{"formula": "tetragonal AgCaAs", "sg": "No. 129", "xc": "DFT (r2SCAN)", "net magnetic moment μ [μB per atom]": 0.0}
{"formula": "tetragonal PdSm2BaO5", "sg": "No. 127", "xc": "DFT (r2SCAN)", "average volume per atom [Å³ per atom]": 15, "observed": "volume = 14.52 Å³/atom (diffraction)"}